Computed values

Li2ZnSi (F-43m) by rSCAN → volume 13.6 Å³/atom; vs observed: Li2ZnSi (P-3m1): volume 16.06 Å³/atom (diffraction)
ordered In<sub>0.8</sub>Al<sub>0.2</sub>Sb<sub>0.8</sub>As<sub>0.2</sub> (R3m, #160) by SG4 → volume 32.1 Å³/atom
LaBiO<sub>4</sub> (C2/c, #15), ε_[010] = +1%, uniaxial by DFT-r2SCAN → volume 14.9 Å³/atom
In<sub>3</sub>Se<sub>4</sub> (R-3m, #166), ε_[1-100] = -2.4%, uniaxial by HSE06+D3(BJ) → volume 23.8 Å³/atom
GaAl<sub>4</sub>BAs<sub>6</sub> (P3m1, #156) by revPBE0 → volume 21.5 Å³/atom
V4Cr (R-3m), -1% uniaxial strain along [0001] by MACE-MPA-0 (machine-learned potential) → volume 12.9 Å³/atom
ordered Mg<sub>0.2</sub>Zn<sub>0.8</sub>S<sub>0.2</sub>Se<sub>0.8</sub> (I-4m2, #119) by DFT-r2SCAN → volume 22.7 Å³/atom
Mn4Ga (I4/m) by DFT-PBEsol → volume 11.0 Å³/atom
ordered Al<sub>0.75</sub>In<sub>0.25</sub>SF (P3m1, #156) by HSE06+D3 → volume 20.1 Å³/atom
sulphur trioxide (P-42<sub>1</sub>c, #114), at 4 GPa by rev-vdW-DF2 → volume 11.6 Å³/atom; vs observed: SO3 (Pna21) at ambient pressure: volume 14.49 Å³/atom (diffraction)
AlGaS<sub>2</sub>Se (Cm, #8) by PET-OMat-S (machine-learned potential) → volume 23.6 Å³/atom
ordered AlAs<sub>0.75</sub>Sb<sub>0.25</sub> (P-4m2, #115) by GFN1-xTB (tight binding) → volume 22.6 Å³/atom